We ran PBEsol on P2TeSe [R-3m, rhombohedral] and found that its DOS near EF (about ±0.2 eV) is 0.470 states/eV per atom. We ran PET-OMat-S+D3(BJ) (machine-learned potential) on a 2D slab of ZrSSe and found that its mean 2D Young's modulus is 67.63 N/m. We ran MACE-MPA-0 (machine-learned potential) on a 2D slab of ReMo2S3Se3 (strained -2% along both in-plane axes) and found that its strain energy is 14.51 meV atom⁻¹ and its mean in-plane 2D stress (positive = tensile) is -3.899 N/m. We ran PW91 on AlCoMnNb [F-43m, cubic] (remark: without LO-TO splitting) and found that its highest phonon wavenumber at q = 0 (without LO–TO splitting) is 321 1/cm. We ran PBEsol on W2AgLaO8 [C2/m, monoclinic] (ε_biax = -1% in the (001) plane) and found that its calculated smallest direct gap is 2.909 eV. When zinc-blende GaP [F-43m] is calculated with HSE06@PBE, the calculated bandgap is 2.26 eV. As measured, it has a band gap of 2.26 eV (cubic, 300 K). We ran PBE+D3(BJ) on InSbS3 [C2/m, monoclinic] and found that its E_f is -0.43 eV atom⁻¹. We ran PBE0@PBE on HfGeSi2O8 [I-4m2, tetragonal] and found that its calculated smallest direct gap is 3.621 eV. We ran PBEsol on cubic GaSb (lattice parameters set to GaBi values) (remark: without LO-TO splitting) and found that its highest phonon wavenumber at q = 0 (without LO–TO splitting) is 191 1/cm. When unstrained GaSb (zinc blende, F-43m) is measured, the highest zone-centre phonon is 225.6 cm⁻¹ (Raman scattering). We ran PET-OMAD-S (machine-learned potential) on AlB2P2As [Imm2, orthorhombic] and found that its volume is 14.8 Å3/atom. When Zn5Hg2S6Se [R3m, rhombohedral] (ε_biax = -1.5% in the (0001) plane) is calculated with PBE, the volume is 22.0 Å3/atom. We ran PBE on InAuCs2Br6 [P4/mmm, tetragonal] (remark: doubtful: it includes the strain energy of another functional's geometry) and found that its E_f is -1.17 eV atom⁻¹.